DFT results

Within PBEsol, LuSnZn (Ima2) is found to have a volume of 21.3 Å³ per atom.
Within optB88-vdW, CdI2-type platinum diselenide (remark: doubtful: it relaxed to a cell whose proportions differ from the given one's by over 8%) is found to have a density of states within about 0.2 eV of the Fermi level of 0.155 states/eV per atom, a mean Fermi velocity of 3.412 10⁵ m/s, a shear modulus (Hill average) of 27.05 GPa, a Young's modulus (Hill average) of 67.01 GPa, an elastic constant C11 of 157.0 GPa and an elastic constant C12 of 50.01 GPa.
CuInSn (P3m1) was studied in revPBE, where its computed band gap equals 0.00 eV.
Within r2SCAN, ordered In0.6Al0.4P (R3m) is found to have a computed smallest direct gap of 1.753 eV. Measurements on In0.6Al0.4P (alloy, P63mc) find a band gap of 2.23 eV (nanostructure, 300 K, photoluminescence).
Within CHGNet 0.3.0 (machine-learned potential), hcp Al (P63/mmc) is found to have an elastic constant C44 of 9.02 GPa, a Poisson's ratio (Hill average) of 0.401, a longitudinal speed of sound in a polycrystal of 5.151 km/s, a transverse speed of sound in a polycrystal of 2.091 km/s and an elastic Debye temperature of 276.2 K. Measurements on Al (Fm-3m) find a longitudinal speed of sound of 6260 m/s (from measured elastic properties), a transverse speed of sound of 3040 m/s (298 K, rolled) and a Debye temperature of 426 K (calorimetric, limit T to 0 K). Measurements on Al (face-centered cubic, Fm-3m) find a Poisson's ratio of 0.34.
ordered Sn0.125Si0.875 (I-42m) was studied in GFN1-xTB (tight binding), where its volume equals 22.9 Å³ per atom.
Within AM05, BiSe4V (P-6m2) (biaxially strained by +1.5% in the (0001) plane) is found to have a density of states within about 0.2 eV of the Fermi level of 0.588 states/eV per atom, a spin polarisation near the Fermi level of -13.28 % and a largest spin moment on one atom of 1.036 μB.
O2PbSn (P4/nmm) was studied in LDA, where its mean electron effective mass equals 0.26 electron masses.